DFT (PBEsol) run on Ni5Pt7 in Pmm2, no. 25 finished: incompressibility = 255 GPa
DFT (PBEsol) run on B3 aluminum antimonide finished: incompressibility = 54 GPa [lab value: bulk modulus 58.2 GPa]
DFT (r2SCAN) run on HfNi in Pm-3m, no. 221, in the NiTi lattice finished: incompressibility = 300 GPa
MACE-MPA-0 (machine-learned potential) run on In5NiYb in P4/mmm, no. 123 finished: incompressibility = 53 GPa
SevenNet-l3i5 (machine-learned potential) run on PbMg6Ba2Si2 in Cm, no. 8 finished: incompressibility = 34 GPa
DFT (r2SCAN) run on Au3Ni4In2 in C2/m finished: incompressibility = 159 GPa
hybrid DFT (HSE06) run on PtSTe in F-43m, no. 216 finished: incompressibility = 51 GPa
DFT-LDA run on Pb3Cl4Br2 in P-3m1, no. 164 finished: incompressibility = 53 GPa
MACE-MPA-0 (machine-learned potential) run on Ag5SbO4Se in P4/nmm, no. 129 finished: incompressibility = 44 GPa
DFT (PBEsol) run on RhBaO6Cl in P312, no. 149 finished: incompressibility = 98 GPa
MACE-MPA-0 (machine-learned potential) run on La2CoC2 in I4/mmm, no. 139 finished: incompressibility = 89 GPa
PET-OMAD-S (machine-learned potential) run on AlAuSe2 in R-3m, no. 166 finished: incompressibility = 65 GPa
PET-OMAD-S (machine-learned potential) run on Mo4Bi3AlN12 in C2, no. 5 finished: incompressibility = 91 GPa
DFT (r2SCAN) run on Hf4Si2CO in P-3m1, no. 164 finished: incompressibility = 172 GPa
DFT (r2SCAN) run on Mn4FePtPd4 in P4mm (remark: not the ground state) finished: incompressibility = 146 GPa
DFT-LDA run on Ca2CdO3 in Immm finished: incompressibility = 133 GPa